## Ba2SnS4 in P21/c
r2SCAN meta-GGA results
formation energy per atom: -1.68 eV atom⁻¹

## LiSnBr3 in R3c
r2SCAN+rVV10 results
magnetic moment: 0.00 μB/atom

## Ba2PI in R-3m
r2SCAN meta-GGA results
formation energy per atom: -1.71 eV atom⁻¹

## orthorhombic YTiO3, neutral V_{O}, O-rich growth conditions
r2SCAN+U results
E_f: 6.73 eV

## Bi7In8GaO24 in P1
r2SCAN meta-GGA results
electronic part of the relative permittivity at the r²SCAN level: 5.23

## Sc4NiCd in F-43m
r2SCAN meta-GGA results
density: 4.65 g cm⁻³
formation energy with respect to competing phases: 1 meV/atom
cohesive energy E_c: 3.94 eV atom⁻¹
D(E_F): 0.98 per eV per atom

## YWB4 in Pbam
r2SCAN meta-GGA results
magnetic moment: 0.00 μB/atom

## BaCdSb2 in Pnma, neutral Cd vacancy, Cd-rich
r2SCAN+rVV10 results
E_f: 1.11 eV

## HoNiAl4 in Cmcm
r2SCAN meta-GGA results
average energy of a set of vacancies: 1.35 eV

## NiV9O15 in P-1
r2SCAN meta-GGA results
remark: the magnetic order is undecided
largest site-resolved magnetic moment: 1.50 μ_B
saturation magnetic polarisation J_s: 0.71 T
magnitude of the spin polarisation P at the Fermi energy: 100 %
min(E_non-FM) − E_FM: -23 meV per magnetic atom

## HfZrCuSi4 in Cmcm
r2SCAN meta-GGA results
formation energy per atom: -0.56 eV atom⁻¹

## Th3IrSe2 in C2/m
r2SCAN meta-GGA results
formation energy per atom: -1.59 eV atom⁻¹

## NiV2Te2O10 in P-1
r2SCAN+U results
G-modulus: 56 GPa
modulus of elasticity: 133 GPa

## Cd2Si2Sb3P in C2
r2SCAN meta-GGA results
bulk modulus B_0: 57 GPa

## Hg7Cd24PdTe32 in Cmm2
r2SCAN+rVV10 results
G-modulus: 11 GPa
modulus of elasticity: 31 GPa

## ZnAs2O4 (zinc metaarsenite) in P21/c
r2SCAN+D4 results
cell volume per atom: 14.2 Å^3/atom
observed: volume 14.33 Å³/atom (diffraction)

## CaLu2ZrN4 in Cmmm
r2SCANh results
calculated band-gap energy: 1.01 eV

## YNi2Ge3 in I4/mmm, (112) face, treated as non-magnetic
r2SCAN meta-GGA results
vacuum work function: 4.07 eV

## VRh2Be in Fm-3m, (211) surface
r2SCAN meta-GGA results
vacuum work function: 4.32 eV

## CaRuSn2 in Cmcm, (010) surface
RPBE results
RPBE ΔE_ads(*H): -0.084 eV

## HgP in C2/m
G₀W₀@r2SCAN (with r2SCAN's spin-orbit coupling added) results
smallest direct bandgap in single-shot GW (G₀W₀) with spin–orbit effects: 1.50 eV
calculated minimum direct gap minus fundamental gap from G0W0 with spin-orbit coupling: 0.67 eV

## Ag2SnSe2S in Cmc21
HSE06 hybrid DFT results
calculated band-gap energy: 0.82 eV

## La4SiO2 in Cmcm, (041) face
r2SCAN meta-GGA results
surface energy σ: 0.83 J/m^2

## MgZr2 in R-3m
r2SCAN meta-GGA results
formation energy per atom: 0.04 eV atom⁻¹

## CaAg7(P2O7)4 in C2
r2SCAN meta-GGA results
density: 4.42 g cm⁻³
formation energy with respect to competing phases: 15 meV/atom
cohesive energy E_c: 4.67 eV atom⁻¹

## pyrochlore Dy2Zr2O7
the study of doping limits (r2SCAN, against HSE06's band edges) results
n-type doping limit (E_CBM − E_F): 0.68 eV

## TaPd in P4/nmm
r2SCAN meta-GGA results
bulk modulus B_0: 221 GPa

## CsBiO2 in C2/c
HSE06 hybrid DFT results
formation energy per atom: -1.28 eV atom⁻¹

## Y18Cu6TiSi5S42 in R3
r2SCAN, without spin-orbit coupling, averaged at 300 K, over all directions results
direction-averaged hole mass: 1.66 m₀

## CsSr2Nb3O10 in P4/mmm
HSE06 hybrid DFT results
calculated band-gap energy: 2.89 eV

## Ca5Ni2Sb in I4/mcm, P_{i}
r2SCAN meta-GGA results
remark: with one Ni atom pushed out of its site, with the framework broken
single-atom phosphorus binding energy in the host: 3.08 eV

## In3Te4 in R-3m
r2SCAN+rVV10 results
formation energy per atom: -0.40 eV atom⁻¹